DFT results

ZrTiAg (P4/mmm), on the lattice of ZrTiCu by r²SCAN-L => theoretical band gap 0.00 eV
ZnGeIn4O8 (R3m) by HSE06 => theoretical band gap 0.77 eV
ordered Ga0.25Al0.25In0.5Sb (Cm) by AM05 => theoretical band gap 0.00 eV
MgO (P4_2/mnm), -1% uniaxial strain along [110] by PBEsol => theoretical band gap 3.36 eV [expt.: unstrained MgO (rock-salt, Fm-3m): band gap 7.8 eV (approximate)]
1T-VS2 (P-3m1), -1.2% uniaxial strain along [11-20] by LDA => theoretical band gap 0.00 eV
ZrGeO4 (I-4m2) by DD-RSH-CAM => theoretical band gap 6.25 eV
BaSrAgGe (R3m) by HISS => theoretical band gap 0.00 eV
BaAl2O4 (C2), -1.2% uniaxial strain along [001] by HSE06 => theoretical band gap 5.75 eV [expt.: unstrained BaAl2O4 (P63): band gap 5.8 eV (approximate)]
LiAuPbTe2 (P2/c) by DD-PBE0 => theoretical band gap 1.19 eV
TiSiC2 (P3m1), at 3 GPa by DD-r²SCANH => theoretical band gap 1.55 eV
Sb (P4/mmm) by PBEsol => theoretical band gap 0.00 eV [expt.: Sb (amorphous): band gap 0.1 eV]
CuCd2InSe4 (Cm), +2% biaxial strain in the (010) plane, other dimensions held by SOGGA11-X => theoretical band gap 2.33 eV [expt.: unstrained CuCd2InSe4 (alloy, F-43m): band gap 1.05 eV]
Rh2PdAuNi4Ge4 (I4mm), +1.6% biaxial strain in the (001) plane, other dimensions held by HSE06 => theoretical band gap 0.00 eV
MgAg2 (C2/c) by HSE06 => theoretical band gap 0.00 eV
CdSc2O (R3m), on the lattice of MgSc2O by HSE06 => theoretical band gap 0.00 eV
ScZrCo4 (F-43m) by PBEsol => theoretical band gap 0.00 eV
BN (F-43m), +4.5% shear strain between [110] and [001] by PBEsol => theoretical band gap 4.10 eV [expt.: unstrained BN (cubic, F-43m): band gap 6.4 eV]
YRhIn2 (Cmcm) by LDA => theoretical band gap 0.00 eV
Sc2GaP (Cmcm), -1% biaxial strain in the (001) plane by optPBE-vdW => theoretical band gap 0.00 eV
MgCa3O4 (Cmmm) by r2SCAN => theoretical band gap 4.44 eV
AlTe (R-3m), started as R-3m by HSE06+D3(BJ) => theoretical band gap 1.60 eV
ordered Mg0.8Hg0.2S0.2Te0.8 (R3m) by HSE06 => theoretical band gap 1.46 eV
Ti3InN2 (P63/mmc) by r²SCAN+D3(BJ) => theoretical band gap 0.00 eV
Al3As2Sb (P3m1), at 1 GPa by HSE06 => theoretical band gap 1.09 eV